With r²SCAN, we obtain for LaIr3Be2 (P6/mmm) a ΔEf of -0.70 eV per atom.
With r²SCAN, we obtain for LiCoAs (P-62m) a ΔEf of -0.37 eV per atom.
With r²SCAN, we obtain for CuSiO2F2 (Cmcm) a ΔEf of -2.42 eV per atom.
With r²SCAN, we obtain for ZrWIr4 (P4/mmm) a ΔEf of -0.63 eV per atom.
Calculations on RbCrCl3 (Pm-3m) with r²SCAN yield a ΔEf of -1.79 eV per atom.
With r²SCAN, we obtain for Lu2Pd2Sn (P4/mbm) a ΔEf of -0.94 eV per atom.
With HSE, we obtain for NaZnSb (P4/nmm) a ΔEf of -0.40 eV per atom.
Calculations on wurtzite ZnS (P63mc) with r2SCAN+rVV10 yield a ΔEf of -0.97 eV per atom. In experiments on ZnS (F-43m), the formation enthalpy is -206.1 kJ/mol.
With r²SCAN, we obtain for Eu2UP3 (Immm) a ΔEf of -1.42 eV per atom.
Calculations on TaNiAl (F-43m) with GGA-PBE yield a ΔEf of -0.34 eV per atom.
With r2SCAN+rVV10, we obtain for La2IrI2 (R-3m) a ΔEf of -1.32 eV per atom.
Calculations on Hg2Al4Po3Te5 (Pm) with r2SCAN+rVV10 yield a ΔEf of -0.33 eV per atom.